PET-MAD-S 1.6 (machine-learned potential) predicts that Cd2SSe (Pm) (-1.5% uniaxial strain along [100]) has a strain energy of 0.856 meV/atom and a longitudinal stress in uniaxial tension (+) or compression (−) of -0.666 GPa.
PET-OMat-S (machine-learned potential) predicts that Nb<sub>4</sub>C<sub>3</sub>Ge (#194) has a shear modulus (VRH average) of 136.3 GPa, an E<sub>VRH</sub> of 342.4 GPa, an elastic stiffness c11 of 392.3 GPa, an elastic stiffness c12 of 129.5 GPa, an elastic stiffness c13 of 168.1 GPa and an elastic stiffness c33 of 388.6 GPa.
PET-OMat-S (machine-learned potential) gives ordered MnCd<sub>0.5</sub>Zn<sub>0.5</sub> (#123) an elastic stiffness c44 of 70.50 GPa, a Poisson's ratio (Voigt–Reuss–Hill average) of 0.271, an isotropic aggregate V<sub>P</sub> of 4.200 km s⁻¹, a shear sound speed (polycrystalline) of 2.356 km s⁻¹ and a θ<sub>D</sub> from the mean sound velocity of 313.1 K.
GGA-PBE predicts that Al<sub>3</sub>AgLi<sub>2</sub>O<sub>6</sub> (#12) (-1.6% isotropic strain within the (001) plane) has a longest center-to-vertex distance in the Al coordination polyhedron of 2.040 Å and a strain perpendicular to the (001) plane of 1.418 %.
r²SCAN gives V<sub>2</sub>TiZrN<sub>4</sub> (#10) (+1.2% isotropic strain within the (001) plane) (remark: doubtful) a density of states within about 0.2 eV of the Fermi energy of 0.538 states/eV per atom, a strain energy of 4.358 meV/atom and an average in-plane stress (tensile positive) of 6.183 GPa.
GGA-PBE gives an atomically thin sheet of molybdenum ditelluride (under an in-plane biaxial strain of -2.4%) an IP of 4.8 eV.
GGA-PBE gives TaScSr<sub>2</sub>O<sub>6</sub> (#123) a theoretical density of 6.045 g/cm^3, a mean NN distance of 2.150 Å, a lattice constant a of 4.071 Å, a unit-cell parameter c of 8.239 Å and an average Sc-site bond length (6 nearest neighbors) of 2.078 Å.
r²SCAN predicts that Lu<sub>2</sub>Y<sub>2</sub>La<sub>2</sub>O<sub>9</sub> (#156) (-2.4% uniaxial strain parallel to [0001]) (remark: doubtful) has a harmonic mean of the directional hole effective masses of 4.750 m_e.
GGA-PBE predicts that D023 TiAl3 (I4/mmm) has a density of states within about 0.2 eV of the Fermi energy of 0.346 states/eV per atom.
LDA predicts that niobium phosphide (#109) has an elastic stiffness c44 of 103.3 GPa, a Poisson's ratio (Voigt–Reuss–Hill average) of 0.270, an isotropic aggregate V<sub>P</sub> of 7.343 km s⁻¹, a shear sound speed (polycrystalline) of 4.124 km s⁻¹ and a θ<sub>D</sub> from the mean sound velocity of 550.2 K. Experimentally, it has a C44 of 109 GPa (tetragonal non-centrosymmetric, single crystal, 77 K, ultrasound pulse-echo).
GGA-PBE gives TiO2 (P42/nmc) (remark: doubtful: the cell is unstable against strain in DFT) an elastic stiffness c11 of 230.8 GPa, an elastic stiffness c12 of 345.6 GPa, an elastic stiffness c13 of 62.96 GPa, an elastic stiffness c33 of 131.6 GPa and an elastic stiffness c44 of -105.5 GPa.
PET-OMAD-S (machine-learned potential) predicts that NbSiC2 (P63mc) has a volume of 12 Å^3/atom.
GFN1-xTB (tight binding) predicts that ordered AlP<sub>0.25</sub>As<sub>0.75</sub> (#38) has a θ<sub>D</sub> from the mean sound velocity of 352.2 K.
rev-vdW-DF2 gives h-BN (P63/mmc) a computed band-gap energy of 3.5 eV. In experiments on it, the band gap is 6.4 eV (hexagonal, approximate).
AM05 gives Nb<sub>2</sub>TaN<sub>3</sub> (#164) (remark: doubtful: it includes the strain energy of another functional's geometry) a formation energy from the elements of -1.1 eV atom⁻¹.
GGA-PBE gives beta-silver(I) telluride (+1.5% isotropic strain within the (001) plane) a computed band-gap energy of 0.0 eV. Measurements on unstrained Ag2Te (P21/c) find a band gap of 0.06 eV (bulk).
LDA (VWN) predicts that Ni<sub>2</sub>PdCo<sub>2</sub>Fe<sub>5</sub> (#123) (6 GPa) has a density of states within about 0.2 eV of the Fermi energy of 1.159 states/eV per atom, a spin polarisation of the electronic states near the Fermi level of -73.26 % and a maximum spin magnetic moment on a single atom of 2.800 Bohr magnetons.
MACE-MPA-0 (machine-learned potential) gives InZn<sub>2</sub>AgSe<sub>4</sub> (#8) (remark: without LO-TO splitting) a highest Γ-point phonon frequency of 216 1/cm.
r²SCAN gives PbFCl-type BaFI a volume of 29 Å^3/atom. Experiment gives it a volume of 28.74 Å³/atom (diffraction).
LDA predicts that CuSbBr<sub>4</sub> (#10) (remark: doubtful) has a harmonic mean of the directional hole effective masses of 0.963 m_e.
r²SCAN predicts that Pb2TiHfO6 (P4/mmm) (at 4 GPa) (remark: doubtful) has an average electron effective mass of 0.78 m_e.
GGA-PBE predicts that Cu<sub>5</sub>Mg<sub>3</sub>O<sub>8</sub> (#6) (remark: doubtful: it includes the strain energy of another functional's geometry) has a formation energy from the elements of -1.3 eV atom⁻¹.
HSEsol gives anatase-type zirconium oxide a computed band-gap energy of 5.5 eV. In experiments on ZrO2 (P21/c), the band gap is 5.5 eV.
optB88-vdW predicts that β-Ge3N4 (P63/m) (+1.5% uniaxial strain along [1-100]) has a computed direct gap E<sub>g</sub>,dir of 2.054 eV.
GGA-PBE predicts that sphalerite-type cadmium telluride has a theoretical density of 5.497 g/cm^3, a mean NN distance of 2.866 Å, a lattice constant a of 6.619 Å and a d<sub>min</sub>(Cd–any atom) of 2.866 Å. In experiments on it, the density is 5.85 g/cm³ (300 K) and a = 6.48 Å (zincblende, 300 K).
PBE+D3 predicts that Hg3S2Se (C2) has a harmonic mean of the directional hole effective masses of 1.393 m_e.
PET-MAD-S 1.6 (machine-learned potential) gives Hf<sub>2</sub>Sr<sub>2</sub>O<sub>5</sub>Te (#97) (2 GPa) a volume of 16 Å^3/atom.
MS2 predicts that Ni<sub>2</sub>Co<sub>3</sub>Ru (#47) has a density of states within about 0.2 eV of the Fermi energy of 0.928 states/eV per atom, a spin polarisation of the electronic states near the Fermi level of -16.53 % and a maximum spin magnetic moment on a single atom of 1.826 Bohr magnetons.
PBE0@PBE gives an atomically thin sheet of BiPb<sub>3</sub>Sb<sub>5</sub>Te<sub>12</sub> an electron affinity of 3.9 eV.
GGA-PBEsol predicts that Co<sub>3</sub>TaCu<sub>2</sub> (#8) has a density of states within about 0.4 eV of the Fermi energy of 0.981 states/eV per atom, a spin polarisation of the electronic states near the Fermi level of -31.74 % and a maximum spin magnetic moment on a single atom of 1.166 Bohr magnetons.
rSCAN gives MoTa (#65) a volume of 17 Å^3/atom.
PBE+D3(BJ) predicts that Hf3V2Se8Te2 (P3m1) (-0.75% uniaxial strain along [1-100]) has a net magnetic moment μ of 0.2 μB per atom.